DFT results

Compound & Space group & Case & Functional & Remark & Result & measured \\
\hline
TaNb$_{2}$Ru$_{9}$ & P$\bar{3}$m1, #164 & - & PW91 & - & density of states N(E) averaged over approximately E$_{F}$ ± 0.4 eV 1.094 states/eV per atom & - \\
In & Im-3m & Ag substituting for In, 1 in 32 & PBE & doubtful & density of states N(E) averaged over approximately E$_{F}$ ± 0.4 eV 0.477 states/eV per atom & - \\
TaW$_{2}$MoN$_{4}$ & Amm2, #38 & carbon substituting for nitrogen (next to 2 Ta and 4 W), dopant: C, 25% & SCAN & - & density of states N(E) averaged over approximately E$_{F}$ ± 0.4 eV 0.349 states/eV per atom & - \\
BaPt$_{5}$ & P6/mmm, #191 & - & r2SCAN & doubtful: the average over energy may be far from the value at the Fermi level itself, and can even change the other way & density of states N(E) averaged over approximately E$_{F}$ ± 0.4 eV 0.656 states/eV per atom & - \\
GeSc2Se2Te2 & R3m & - & LDA & - & density of states N(E) averaged over approximately E$_{F}$ ± 0.4 eV 0.228 states/eV per atom & - \\
Ta$_{2}$NbGe$_{6}$ & C222, #21 & silicon substituting for germanium (next to 5 Ge, 3 Nb and 2 Ta), dopant: Si, 4.17% & LDA & - & density of states N(E) averaged over approximately E$_{F}$ ± 0.4 eV 0.338 states/eV per atom & - \\
KCu4S3 & P4/mmm & - & PBEsol & doubtful & density of states N(E) averaged over approximately E$_{F}$ ± 0.4 eV 0.399 states/eV per atom & - \\
Hf$_{4}$CN$_{2}$ & I$\bar{4}$m2, #119 & - & PBEsol & - & density of states N(E) averaged over approximately E$_{F}$ ± 0.4 eV 0.481 states/eV per atom & - \\
NbWSSe$_{3}$ & Pm, #6 & - & PBE+D3(BJ) & doubtful & density of states N(E) averaged over approximately E$_{F}$ ± 0.4 eV 0.458 states/eV per atom & - \\
Pt$_{3}$PdSi$_{4}$ & Pmc2$_{1}$, #26 & - & PBEsol & - & density of states N(E) averaged over approximately E$_{F}$ ± 0.4 eV 0.246 states/eV per atom & - \\
B27 TiSi & - & neutral silicon monovacancy, periodic cell with 32 atoms & PBE & - & density of states N(E) averaged over approximately E$_{F}$ ± 0.4 eV 0.576 states/eV per atom & - \\
Mn2AlB2 MAB phase & Cmmm & - & r2SCAN & - & density of states N(E) averaged over approximately E$_{F}$ ± 0.4 eV 0.385 states/eV per atom; spin polarisation in the vicinity of the Fermi level 38.63 %; highest spin moment of any atom 0.520 Bohr magnetons & ordered moment 0.71 μB (for Mn, 1.6 K, neutron powder diffraction) \\
MnCoPt$_{3}$Ni$_{3}$ & P4mm, #99 & iron substituting for platinum (next to 4 Co, 4 Ni and 4 Pt), dopant: Fe, 16.7% & PW91 & - & density of states N(E) averaged over approximately E$_{F}$ ± 0.4 eV 1.069 states/eV per atom; spin polarisation in the vicinity of the Fermi level -35.57 %; cell spin magnetic moment 18.47 Bohr magnetons; highest spin moment of any atom 3.372 Bohr magnetons & - \\
RuIrSi$_{4}$ & P4/mmm, #123 & - & PBEsol & - & density of states N(E) averaged over approximately E$_{F}$ ± 0.4 eV 0.532 states/eV per atom & - \\
Ge6SiC & P3m1 & P substituting for Ge (site 5 of 6), 1 in 24 & PBE & - & density of states N(E) averaged over approximately E$_{F}$ ± 0.4 eV 0.147 states/eV per atom & - \\
ZrMoS$_{4}$ & Pmmn, #59 & - & PBE & - & density of states N(E) averaged over approximately E$_{F}$ ± 0.4 eV 0.566 states/eV per atom & - \\